DFT results

PBEsol predicts that CaF2-type NiSi2 (uniaxially strained by -2% along [111]) has a volume of 13.0 A^3/atom. In the lab, unstrained NiSi2 (Fm-3m) shows a volume of 13.17 Å³/atom (diffraction).
PBEsol predicts that ZnAu7 (P2/m) (uniaxially strained by -0.75% along [010]) has a volume of 16.6 A^3/atom.
PBEsol gives PdLi (P-6m2) a volume of 13.7 A^3/atom. Measurements on PdLi (P-6m2) find a volume of 13.70 Å³/atom (diffraction).
PBE gives rock-salt LuS (Fm-3m) a volume of 19.4 A^3/atom. In the lab, it shows a volume of 18.85 Å³/atom (diffraction).
PBEsol predicts that La-123 (Cu3LaBa2O7) ((001) biaxial strain, ε = +3%) has a volume of 14.0 A^3/atom.
PBE predicts that ordered Si0.5Ge0.25Sn0.25 (R3m) has a volume of 24.9 A^3/atom.
PBE predicts that A15 Mo3Si (Pm-3n) has a volume of 14.8 A^3/atom. Experiment gives it a volume of 14.58 Å³/atom (diffraction).
vdW-DF predicts that Ge2Ni2O5 (P-3m1) has a volume of 12.9 A^3/atom.